First-principles data

Y3SbO6 [R-3]; MACE-MPA-0 (machine-learned potential); ΔH$_{f}$ -3.05 eV atom⁻¹
SnWS$_{4}$ [No. 187]; r2SCAN+rVV10; mean atomic volume 20.1 Å³ per atom
C$_{4}$H$_{9}$NO$_{4}$S [No. 7]; r2SCAN+D4; mean atomic volume 9.3 Å³ per atom; vs experiment: volume = 9.66 Å³/atom (133 K, diffraction)
Ag2CdSiSTe3 [Cm]; HSE06; calculated electronic band gap 1.15 eV
Pt$_{3}$Pd$_{3}$Zn$_{2}$ [No. 47]; HSE06; calculated electronic band gap 0.00 eV
CoFe$_{2}$Rh$_{6}$Ti$_{3}$ [No. 12]; PET-OMat-S (machine-learned potential); mean atomic volume 13.7 Å³ per atom
CoMn$_{2}$Si [No. 216]; RPA@PBEsol (remark: doubtful: it includes the strain energy of another functional's geometry); ΔH$_{f}$ -0.30 eV atom⁻¹
Co3PtNi2 [I41/amd], +2.4% biaxial strain in the (001) plane; r2SCAN-L; magnetic moment 1.19 μB per atom
SnIn$_{3}$Au$_{8}$ [No. 160]; PBEsol (remark: without LO-TO splitting); highest-frequency Γ mode without LO–TO splitting 212 cm⁻¹
C$_{26}$H$_{16}$O$_{2}$ [No. 14], at 0.5 GPa; r2SCAN+D4 (remark: doubtful: the cell isn't fully relaxed); calculated direct gap E$_{g}$,dir 1.927 eV
μ-Co$_{7}$Nb$_{6}$, -1% [0001] uniaxial strain; PBEsol; mean transverse strain ε$_{trans}$ 0.292 %
BP (boron phosphide) [No. 194], (0001)-plane biaxial strain: -1.5%; HSE06; calculated direct gap E$_{g}$,dir 1.252 eV; hole effective mass m$_{h}$* harmonically averaged over directions 0.335 m₀; vs experiment: BP (F-43m): smallest direct gap = 4.25 eV (film, photo- and electroreflectance)